| compound | symmetry | system | method | remark | highest phonon wavenumber at q = 0 (without LO–TO splitting) [1/cm] | experiment |
|---|---|---|---|---|---|---|
| SiTeY2 | P4/mmm, tetragonal | - | GGA-PBEsol | without LO-TO splitting | 240 | - |
| BiCd2GaO6 | R3, rhombohedral | using the Cd2AlBiO6 cell parameters | HSE | without LO-TO splitting | 715 | - |
| S3Se5Sn3Ti | P3m1, trigonal | +0.8% axial strain in the [1-100] direction | PET-MAD-S 1.6+D3(BJ) (machine-learned potential) | without LO-TO splitting | 338 | - |
| Cd4Zn2Se5Te | P3m1 | at 1 GPa | GGA-PBEsol | without LO-TO splitting | 221 | - |
| PtW5 | Cmmm, orthorhombic | - | MACE-MPA-0 (machine-learned potential) | without LO-TO splitting | 149 | - |
| α-quartz GeO2 | - | -1.6% axial strain in the [1-100] direction | GGA-PBEsol | without LO-TO splitting | 902 | unstrained GeO2 (P3121): highest zone-centre phonon 960 cm⁻¹ (Raman) |
| FeSi2 | Fm-3m | -1% biaxial strain in the (111) plane | r²SCAN | without LO-TO splitting | 333 | - |
| MoNiTi2 | Fm-3m, cubic | - | r²SCAN | without LO-TO splitting | 270 | - |
| Mg3ZnTe4 | P-43m | - | HSE | without LO-TO splitting | 275 | - |
| BeCdSi2As4 | I-4 | - | HSE | without LO-TO splitting | 481 | - |
| F6Na2Sn | P-31m, trigonal | - | GGA-PBEsol | without LO-TO splitting | 550 | - |
| CaN2O8Sn | C2/m, monoclinic | - | MACE-MPA-0 (machine-learned potential) | without LO-TO splitting | 1132 | - |